First-principles data

With DFT-PBE, we obtain for Al2GaInAs2Sb2 [Fmm2] an average distance from In to its 4 nearest neighbors of 2.756 Å.
Calculations on Ti2Ag2SiGe [Pmn21] with DFT (r2SCAN) yield a cell length a of 3.814 Å, a cell length b of 6.520 Å, a c-axis lattice parameter of 7.825 Å, a volumetric mass density of 7.035 g/cm3, an average nearest-neighbor distance ⟨d_NN⟩ of 2.534 Å and a minimum atomic pair distance r_min of 2.462 Å.
Calculations on a substitutional Y impurity at the Zr site (site 1 of 2) in Zr3HfO8 [Amm2] (1 in 6) with DFT-PBE yield a cell length a of 3.672 Å, a cell length b of 7.299 Å, a c-axis lattice parameter of 10.49 Å, a doped-site bond distance d_avg, averaged over the 4 nearest neighbours of 2.283 Å and a change in average atomic volume of 1.998 %.
Calculations on the (11-20) surface of Ga2NP [P3m1] (7.0 Å film) with DFT-PBEsol yield an ionization potential of 5.33 eV.
With PW91, we obtain for the (0 0 1) face of Cu (8.9 Å film) an E_vac − E_F of 4.33 eV. Experimentally, the (001) surface of Cu (Fm-3m) has a work function of 4.6 eV (single crystal, (001) face).
With DFT-PBEsol, we obtain for P substituting for C (site 3 of 4) in SnGe7C4 [P3m1] (25% P) an average DOS within approximately ±0.4 eV of the Fermi level of 0.276 states/eV per atom.
Calculations on a neutral Mo vacancy (site 2 of 4) in Mo4S3Se4Te [P3m1] (48-atom cell, from the pure elements) with DFT (LDA) (remark: doubtful: it includes the strain energy of another functional's geometry) yield a formation energy of 5.78 eV.
With DFT-PBEsol, we obtain for a neutral S-on-W antisite defect (site 2 of 3) in MoW3S8 [Pmm2] (24-atom cell, from the pure elements) (remark: doubtful: it includes the strain energy of another functional's geometry) a formation energy of 5.79 eV.
With DFT-PBEsol, we obtain for the (1 0 0) face of Mg3SSe2 [I-4m2] (6.2 Å film) an average nearest-neighbor distance ⟨d_NN⟩ of 2.462 Å, a film thickness t from the outermost nuclear positions of 4.481 Å and a minimum atomic pair distance r_min of 2.384 Å.
With HSE06@PBE, we obtain for the (1 1 0) face of LiF (21.3 Å film) an ionization potential of 8.99 eV. In the lab, LiF (Fm-3m) shows an ionisation energy of 12.3 eV (approximate; called work function, vacuum level to valence band top).
Calculations on the (11-20) face of HgCdSSe [R3m] (4.2 Å film) with DFT (LDA) yield a surface energy σ of 0.39 J m⁻².
Calculations on a substitutional Fe impurity at the Co site in costibite CoSbS (1 in 8) with DFT-PBEsol (remark: doubtful) yield a substitution energy of 0.19 eV.
Calculations on a neutral O vacancy (site 1 of 2) in Mg2GeSiO6 [R3] (40-atom cell) with HSE06@PBE yield a calculated widest band gap in the vicinity of the Fermi level of 4.614 eV and a calculated energy of the lowest unoccupied state relative to the highest occupied state of 4.614 eV.
Calculations on a neutral O interstitial in Cr2Se3 [R-3] (30-atom cell) with DFT (r2SCAN) yield a M_tot per cell of 0.021 μB and a highest spin moment of any atom of 2.925 μB.
With HSE06@PBE, we obtain for the (1 1 0) face of ZnCdMg2O4 [P4mm] (11.1 Å film) an electron affinity (EA) of 3.64 eV.
Calculations on AlCl3 [C2/m] with PET-MAD-S 1.6+D3(BJ) (machine-learned potential) yield a volume of 22.1 Å^3/atom. In experiments on it, the volume is 22.09 Å³/atom (diffraction).